Simulation summary

compound	theory	remark	highest Γ-point phonon frequency [cm⁻¹]	expt.
2H-gallium(III) antimonide	r2SCAN meta-GGA	without LO-TO splitting	226	GaSb (zinc blende, F-43m): highest zone-centre phonon 225.6 cm⁻¹ (Raman scattering)